Calculated properties

Within DFT-r2SCAN, hexagonal Ba$_{3}$MgAu$_{5}$ (P6$_{3}$/mcm) is found to have a magnetic moment of 0.0 μB/atom.

Within DFT-r2SCAN, triclinic Hf$_{12}$N$_{13}$ (P$\bar{1}$) is found to have a magnetic moment of 0.0 μB/atom.

hexagonal Ba$_{14}$Ag$_{14}$Sb$_{13}$P (P$\bar{6}$) was studied in HSEsol, where its magnetic moment equals 0.0 μB/atom.

Within r2SCAN+rVV10, rhombohedral PbSb$_{2}$(AsPO$_{7}$)$_{2}$(PO$_{4}$)$_{2}$ (R$\bar{3}$) is found to have a magnetic moment of 0.0 μB/atom.

AlSi2S (P-3m1) was studied in DFT-r2SCAN, where its magnetic moment equals 0.0 μB/atom.

In experiments on GdTaO4 (C2/c), the saturation moment per atom is 1.147 μB (powder, saturating magnetisation at 2 K and 9 T). M-gadolinium orthotantalate was studied in DFT-r2SCAN, where its magnetic moment equals 0.0 μB/atom.

Within DFT-r2SCAN, Y6Hf5N9 (R3m) (remark: the magnetic order is undecided) is found to have a magnetic moment of 0.0 μB/atom.

BaSrCaONF (Pnma) was studied in DFT-HSE06, where its magnetic moment equals 0.0 μB/atom.

Within rev-vdW-DF2, tetragonal Hf$_{2}$Te$_{3}$ (P$\bar{4}$m2) is found to have a magnetic moment of 0.0 μB/atom.

Within r2SCAN+rVV10, cubic Mo$_{3}$Sb$_{4}$Te$_{3}$ (Im$\bar{3}$m) is found to have a magnetic moment of 0.1 μB/atom.

Within r2SCAN+rVV10, hexagonal La$_{2}$O$_{3}$ (lanthanum sesquioxide) (P6$_{3}$mc) is found to have a magnetic moment of 0.0 μB/atom.

monoclinic GaAl$_{3}$As$_{2}$P$_{2}$ (C2) was studied in DFT-HSE06, where its magnetic moment equals 0.0 μB/atom.

Within r2SCAN+rVV10, rhombohedral Bi$_{2}$Sb$_{2}$S$_{3}$ (R$\bar{3}$m) is found to have a magnetic moment of 0.0 μB/atom.

galena (lead monosulfide) was studied in r2SCAN+rVV10, where its magnetic moment equals 0.0 μB/atom.

K2ZnH2Te (Pmmn) was studied in r2SCAN+rVV10, where its magnetic moment equals 0.0 μB/atom.

LaAg3Se3 (R-3) was studied in r2SCAN+rVV10, where its magnetic moment equals 0.0 μB/atom.

tetragonal Ti$_{4}$N$_{5}$ (P$\bar{4}$m2) was studied in DFT-r2SCAN, where its magnetic moment equals 0.0 μB/atom.

Within DFT-r2SCAN, LaTa3N6 (P21/m) is found to have a magnetic moment of 0.0 μB/atom.

Nb4Cu3Hg2 (I4/mmm) was studied in DFT-r2SCAN, where its magnetic moment equals 0.0 μB/atom.

Within r2SCAN+rVV10, TlO(OH) (Pmn21) is found to have a magnetic moment of 0.0 μB/atom.

rhombohedral Hf$_{3}$NbC$_{4}$ (R$\bar{3}$m) was studied in DFT-r2SCAN, where its magnetic moment equals 0.0 μB/atom.

Within DFT-HSE06, monoclinic SrSi$_{3}$O$_{7}$ (P2$_{1}$) is found to have a magnetic moment of 0.0 μB/atom.

Within DFT-r2SCAN, triclinic NbMo$_{6}$S$_{8}$ (P1) is found to have a magnetic moment of 0.0 μB/atom.

As measured, Ni0.5Pt0.5 (alloy, Fm-3m) has a saturation moment per atom of 0.22 μB (average moment per atom). Within DFT-r2SCAN, monoclinic NiPt (Pm) (remark: the magnetic order is undecided) is found to have a magnetic moment of 0.6 μB/atom.